orthorhombic BiNbO4 (bismuth niobate) [Cmc2_1, no. 36], +1% uniaxial strain along [010]; HSE06; calculated VBM–CBM gap: 3.59 eV; vs measured: unstrained BiNbO4 (Pnna): band gap = 3.08 eV (powder, diffuse reflectance)